Calculated properties

When MoTaB4 (No. 47) is calculated with LDA (VWN), the computed VBM–CBM gap is 0.0 eV.
When NiCoMo2Si8 (No. 10) is calculated with PET-OMat-S (machine-learned potential), the bulk modulus K is 156 GPa.
When YScAlN3 (P3m1) is calculated with PET-OMat-S+D3(BJ) (machine-learned potential), the E_f is -1.7 eV/atom.
We ran DFT-LDA on MgZnO2 (R3m) and found that its E_f is -2.3 eV/atom.
We ran DFT (PBEsol) on SiGe3 (No. 187) and found that its density is 4.646 g/cm^3, its mean nearest-neighbour (NN) spacing is 2.412 Å, its a-axis lattice constant is 3.953 Å, its c lattice constant is 12.99 Å and its mean bond length between the Si site and its 4 nearest neighbours is 2.404 Å.
When Sn2Ge3Si3 (P3m1) is calculated with r2SCAN meta-GGA, the a-axis lattice constant is 4.108 Å, the c lattice constant is 13.46 Å, the density is 4.555 g/cm^3 and the mean nearest-neighbour (NN) spacing is 2.444 Å.
When PtPdGeSi (No. 6) (-3.6% [001] uniaxial strain) is calculated with r2SCAN meta-GGA, the N(E) within ~0.4 eV of EF is 0.257 states/eV per atom, the E_strained − E_unstrained is 11.94 meV atom⁻¹ and the uniaxial stress (tension positive) is -6.788 GPa.
We ran CHGNet 0.3.0 (machine-learned potential) on WHfO5 (No. 107) (remark: without LO-TO splitting) and found that its highest phonon wavenumber at q = 0 (without LO–TO splitting) is 1001 cm^-1.
When zirconium dioxide (ZrO2) (No. 29) is calculated with DFT (PBEsol), the density is 6.118 g/cm^3. In experiments on ZrO2 (baddeleyite, P21/c), the density is 5.89 g/cm³ (specific gravity).
We ran PET-OMAD-S (machine-learned potential) on TiSnS4 (Imma) (-4.5% biaxial strain in the (001) plane, other dimensions held) and found that its E_strained − E_unstrained is 31.12 meV atom⁻¹ and its mean in-plane stress (negative in compression) is -5.941 GPa.
When magnesium titanate (MgTiO3) (No. 160) is calculated with PBEsol+U, the electron band mass is 0.43 m_0.
We ran MEAM (force field) on Co4Fe9Mn3 (No. 47) and found that its bulk modulus K is 186 GPa.
When Al4CdMgO8 (No. 216) is calculated with DFT (PBE) (remark: doubtful), the hole effective mass (harmonic mean over directions) is 1.070 m_0.
When Ti2SnO6 (No. 5) is calculated with DFT (PBEsol), the E_f is -2.5 eV/atom.
When Sc5GaN6 (No. 187) (+3% [0001] uniaxial strain) is calculated with r2SCAN meta-GGA, the a-axis lattice constant is 3.655 Å, the c lattice constant is 13.80 Å, the density is 3.938 g/cm^3, the mean nearest-neighbour (NN) spacing is 2.110 Å, the minimum first-shell coordination distance d_min of N is 2.110 Å and the largest N–ligand distance in the first coordination shell is 2.345 Å.
When ZnMg5O6 (No. 157) (at a pressure of 20 GPa) is calculated with rigid-ion Morse (force field), the cell volume per atom is 10 Å³ per atom.
When copper stannate (CuSnO3) (No. 12) is calculated with DFT (PBE), the E_f is -1.1 eV/atom.
When Cu2Mg (No. 139) (uniaxial strain ∥ [100]: +3%, transverse dimensions constant) is calculated with PET-MAD-S 1.6 (machine-learned potential), the E_strained − E_unstrained is 3.496 meV atom⁻¹ and the uniaxial stress (tension positive) is 2.654 GPa.
We ran EAM (force field) on zirconium (Zr) (No. 72) (remark: doubtful: it relaxed to a cell whose proportions differ from the given one's by over 8%) and found that its energy relative to bcc is -16.38 meV atom⁻¹.
When Zn5S3Se2 (No. 160) (applied [0001]–[1-100] shear of +1.5%) is calculated with Stillinger-Weber (force field), the E_strained − E_unstrained is 0.474 meV atom⁻¹ and the τ is 0.471 GPa.
We ran HSE06 hybrid DFT on TiSiC2 (No. 156) and found that its computed min. direct gap is 1.688 eV.
We ran DFT (PBE) on Ga2InAs3 (No. 44) (in the InGa2P3 lattice) and found that its mean nearest-neighbour (NN) spacing is 2.416 Å and its mean bond length between the As site and its 4 nearest neighbours is 2.451 Å.
When FePtCsF5 (No. 74) is calculated with PBE+U, the largest on-site spin moment is 3.780 μ_B.
We ran DFT (PBE) on InP (I4/mcm) and found that its cell volume per atom is 22 Å³ per atom. Experiment gives InP (F-43m) a volume of 25.27 Å³/atom (diffraction).